In experiments on C17H22B10 (P-1) at ambient pressure, the volume is 9.63 Å³/atom (293 K, diffraction). Calculations on triclinic C17H22B10 (P-1) (pressure: 6 GPa) with r2SCAN+D3(BJ) yield a volume of 7.3 Å³ per atom.
With DFT (r2SCAN), we obtain for tetragonal ordered Mg0.5Hg0.5PbP2 (I-4) an energy of formation of -0.02 eV per atom.
Calculations on tetragonal V2Ba2O5 (P4/mmm) with DFT (r2SCAN) yield a lattice constant a of 3.887 Å, a lattice constant c of 8.124 Å, a density of 6.177 g/cm³ and a mean distance to the nearest neighbour of 2.121 Å.
With DFT (r2SCAN), we obtain for monoclinic TiK2Br4I2 (C2/m) (remark: doubtful) a hole mass (harmonic mean over directions) of 1.336 m_e.
Calculations on NaLiGeTeO6 (R3) with DFT (r2SCAN) yield a mean electron mass of 0.50 electron masses.
With DFT (PBEsol), we obtain for IrBiSe (P213) a volume of 20.8 Å³ per atom.
With DFT (r2SCAN), we obtain for monoclinic ordered K0.5Rb2.5AgBr2 (C2/m) (uniaxial strain ∥ [100]: -0.75%) a volume of 42.3 Å³ per atom.
With DFT (PBEsol), we obtain for hexagonal BiNaRb2 (P63/mmc) (using the K2NaBi cell parameters) a shear modulus (Hill average) of 9.17 GPa, a Young's modulus (Hill average) of 23.48 GPa, an elastic constant C11 of 31.57 GPa, an elastic constant C12 of 11.80 GPa, an elastic constant C13 of 9.59 GPa and an elastic constant C33 of 34.90 GPa.
In experiments on unstrained GeO2 (hexagonal, quartz type, P3121), the band gap is 6.6 eV. Calculations on quartz-type germanium(IV) oxide (uniaxial strain ∥ [0001]: -3%) with AM05 yield a calculated smallest direct gap of 3.101 eV.
Calculations on trigonal NbHfCGe (P-3m1) ((11-20)-plane biaxial strain: +2.4%, cell clamped out of plane) with DFT (r2SCAN) yield a mean distance to the nearest neighbour of 2.393 Å, a shortest distance from Ge to its first shell of neighbours of 2.812 Å and a longest distance from Ge to its first shell of neighbours of 2.893 Å.
Measurements on unstrained WO3 (P21/c) find an electron mass of 0.9 m_e (298 K, approximate value). Calculations on α-tungstia (P4/nmm) (sheared by +6.75% between the [100] and [001] axes) with GLLB-SC (remark: doubtful) yield a mean electron mass of 0.37 electron masses.
Calculations on tetragonal In2CS (I-42d) (uniaxial strain ∥ [110]: +4.5%) with WC yield a volume of 20.7 Å³ per atom.
With DFT (r2SCAN), we obtain for BiNbO4 (Cmc21) (+0.75% biaxial strain in the (001) plane) a mean electron mass of 0.95 electron masses.
Calculations on AlGaTe2 (Cm) (+1.5% biaxial strain in the (001) plane) with rVV10 yield an energy relative to the unstrained cell of 3.213 meV/atom and a mean in-plane stress, positive in tension of 1.047 GPa.
Calculations on orthorhombic VTiGe2 (Pmm2) ((100) plane strained biaxially by +3%) with LAK yield a density of states within about 0.2 eV of the Fermi level of 0.616 states/eV per atom and a mean Fermi velocity of 4.438 10⁵ m/s.
With hybrid DFT (HSE06), we obtain for tetragonal ZnPd2Co (P4mm) ((001) plane strained biaxially by -0.75%) a net moment of 0.61 μB per atom.
With TPSS, we obtain for TiMo7 (Cmmm) a density of states within about 0.2 eV of the Fermi level of 0.707 states/eV per atom.
Calculations on orthorhombic In2Ir (Fddd) ((001) plane strained biaxially by +1.5%) with DFT (r2SCAN) yield a lattice constant a of 5.440 Å, a lattice constant b of 10.04 Å, a lattice constant c of 17.86 Å, a density of 11.49 g/cm³, a mean distance to the nearest neighbour of 2.749 Å and a shortest distance from In to its first shell of neighbours of 2.708 Å.
With hybrid DFT (HSE06), we obtain for rhombohedral Al6C3N2 (R-3m) (uniaxial strain ∥ [1-100]: -0.5%) a calculated smallest direct gap of 1.235 eV.
In experiments on PuSi (Pnma), the volume is 21.85 Å³/atom (diffraction). Calculations on orthorhombic PuSi (plutonium monosilicide) (Pnma) with DFT (PBEsol) yield a volume of 20.9 Å³ per atom.
With MACE-MPA-0 (machine-learned potential), we obtain for tetragonal ordered Cd0.25Zn0.75O (P-4m2) an energy of formation of -1.45 eV per atom.
Measurements on AlSb (F-43m) at ambient pressure find a band gap of 1.63 eV (300 K). With WC, we obtain for rhombohedral AlSb (aluminium antimonide) (R-3m) (pressure: 2 GPa) a calculated band gap of 0.00 eV.
With RPA@r2SCAN, we obtain for orthorhombic TlMoOF2 (Imma) (Imma ordered phase) (remark: doubtful: it includes the strain energy of another functional's geometry) an energy relative to the P4/mmm order of -28.77 meV/atom.
With vdW-DF3-opt2, we obtain for hexagonal close-packed argon a volume of 35.7 Å³ per atom.
Calculations on tetragonal Ni8W (I4/mmm) with r2SCAN+rVV10 yield a calculated band gap of 0.00 eV.
With DFT (r2SCAN), we obtain for monoclinic ordered In0.8Al0.2P0.2As0.8 (Cm) ((001)-plane biaxial strain: +2%, cell clamped out of plane) a mean distance to the nearest neighbour of 2.581 Å, a shortest distance from P to its first shell of neighbours of 2.489 Å and a longest distance from P to its first shell of neighbours of 2.619 Å.
Calculations on tetragonal Bi2GdO4Cl (P4/mmm) ((001) plane strained biaxially by -3%) with PBEsol+SOC yield a largest spin moment on one atom of 6.727 μB and a largest orbital moment on one atom, in size of 0.016 μB.
Calculations on rhombohedral VS2 (vanadium(IV) sulfide) (R-3m) with rev-vdW-DF2 yield a volume of 16.9 Å³ per atom.
With rev-vdW-DF2, we obtain for monoclinic Sb2Se5 (diantimony pentaselenide) (C2/m) a density of states within about 0.2 eV of the Fermi level of 0.067 states/eV per atom.
With DFT (PBEsol), we obtain for orthorhombic PbNiTi (Cmcm) a volume of 16.2 Å³ per atom.
Measurements on unstrained MgSiO3 (enstatite, Pbca) find a band gap of 8.8 eV (300 K, normal-incidence specular reflectance). Calculations on magnesium metasilicate post-perovskite ((001)-plane biaxial strain: -3%, cell clamped out of plane) with hybrid DFT (HSE06) yield a calculated smallest direct gap of 7.935 eV, a median energy of the optical transitions of 16.52 eV, an energy relative to the unstrained cell of 29.64 meV/atom and a mean in-plane stress, positive in tension of -20.49 GPa.
With DFT (PBEsol), we obtain for hexagonal Hf4C2AsSe (P-6m2) ((0001)-plane biaxial strain: -2.25%, cell clamped out of plane) a density of states within about 0.2 eV of the Fermi level of 0.287 states/eV per atom, an energy relative to the unstrained cell of 21.34 meV/atom and a mean in-plane stress, positive in tension of -9.992 GPa.